First-principles data

r²SCAN+rVV10 gives cubic BN a formation energy of -1.39 eV/atom. In the lab, it shows a formation enthalpy of -266.9 kJ/mol, or -1.383 eV/atom (powder, 298.15 K, fluorine bomb calorimetry). r2SCAN predicts that a (001)-oriented surface of Mg2Pt4Ge [P4/mmm] (alt. termination) has a surface energy of 1.28 J/m2. HSE06 gives Dy3CdO2(BH4)2Br4F [P3] (remark: 4f levels left out) a calculated least direct gap of 4.61 eV. HSE06 with spin-orbit coupling predicts that BeSnP2 [I-42d] has an excess of the least direct gap over the band gap by HSE06 with spin-orbit coupling of 0.11 eV and a narrowing of HSE06's band gap by spin-orbit coupling of 0.04 eV. r2SCAN gives CsNa2BO3 [Pmmn] a density of 3.93 g/cm³, an energy above competing phases of -16 meV/atom and a cohesive energy of 4.63 eV/atom. r2SCAN gives FeNi2Te [I4/mmm] a formation energy of -0.13 eV/atom. r²SCAN+rVV10 gives SiOS3 [R-3] a density of 2.14 g/cm³, an energy above competing phases of 89 meV/atom and a cohesive energy of 4.43 eV/atom. r2SCAN predicts that BaNbF6 [C2/m] has a density of 4.70 g/cm³, an energy above competing phases of 39 meV/atom and a cohesive energy of 5.38 eV/atom. r2SCAN gives a (11-24)-oriented surface of MnGe [P63/mmc] a work function of 4.42 eV. r²SCAN+rVV10 gives the (113) surface of LiSr3AlSb2Se2 [P2/m] a surface energy of 0.58 J/m2. r²SCAN+U+rVV10 gives a (010)-oriented surface of Cs2W2O7 [P-1] an ionization potential of 4.87 eV. r2SCAN predicts that Ti2Cr2C3 [C2/m] has a magnetic moment of 0.00 μB/atom. r²SCAN+rVV10 gives a neutral Cd monovacancy in Cd6Te5S [Cm] (in the cadmium-rich limit) a formation energy of 2.69 eV. r2SCAN gives Zr4NbC5 [I4/m] a volume of 12.7 Å³/atom. r²SCAN+rVV10 predicts that HgCd3S4 [P-43m] has a bulk modulus of 63 GPa. r2SCAN gives a neutral Cu vacancy in Pa2CuAu3 [Pmm2] a change of the net moment by a vacancy of 0.12 μB. HSE06 gives Cs2S8O25 [P-1] a calculated band gap of 6.86 eV. r²SCAN+rVV10 predicts that CsRbNi9In11 [P-3m1] has an elongation of the equilibrium shape of 1, a flatness of the equilibrium shape of 9.26, a share of the equilibrium shape on its main form of face of 83 %, a mean surface energy of the equilibrium shape of 0.28 J/m² and a sphericity of the equilibrium shape of 0.46. r2SCAN gives Re4MnC3 [P-6m2] a magnetic moment of 0.00 μB/atom. r2SCAN gives Na2CN2 [C2/m] a volume of 12.8 Å³/atom. HSE06 with spin-orbit coupling gives Be2GeSiAs4 [I-4] an excess of the least direct gap over the band gap by HSE06 with spin-orbit coupling of 0.45 eV and a narrowing of HSE06's band gap by spin-orbit coupling of 0.11 eV. r2SCAN predicts that Sr4Cu2ScInO6Se2 [P21/m] has a volume of 16.6 Å³/atom. r²SCAN+rVV10 predicts that AgCuAl2Te4 [I-4] has a shear modulus of 21 GPa and a Young's modulus of 57 GPa. r2SCAN predicts that Bi2GeTeO8 [P-1] has a magnetic moment of 0.00 μB/atom. PBEsol predicts that CaYAlSi [Amm2] has a volume of 23.7 Å³/atom. r²SCAN+rVV10 gives Cs2C14Te3 [P-1] a bulk modulus of 56 GPa. r²SCAN+rVV10 gives alpha-quartz SiO2 (remark: with most of the surface rearranged) a mean surface energy of the equilibrium shape of 1.41 J/m², a share of the equilibrium shape on its main form of face of 88 %, a flatness of the equilibrium shape of 1.14, an elongation of the equilibrium shape of 1, a sphericity of the equilibrium shape of 0.83 and a formation energy of a 5 nm particle of -2.899 eV per atom. In the lab, SiO2 (P3221) shows a mean surface energy of 0.78 J/m² (quartz, powder). r²SCAN+rVV10 predicts that LaInTe2 [R-3m] has a calculated band gap of 0.48 eV. derived from HSE06+D3, and from the study of doping limits (r²SCAN, against HSE06's band edges) predicts that Li2CdSiTe4 [Pmn21] has a span between the two doping limits of 0.74 eV. r2SCAN gives La2AlN3 [C2/c] a magnetic moment of 0.00 μB/atom. r2SCAN gives LiAgSiS3 [C2221] a magnetic moment of 0.00 μB/atom. r²SCAN+rVV10 predicts that α-MoO3 [Pnma] has a density of 4.83 g/cm³, an energy above competing phases of 24 meV/atom and a cohesive energy of 5.71 eV/atom. In the lab, it shows a density of 4.692 g/cm³ (orthorhombic) and a cohesive energy of 2136 kJ/mol (orthorhombic, atomization energy at 0 K).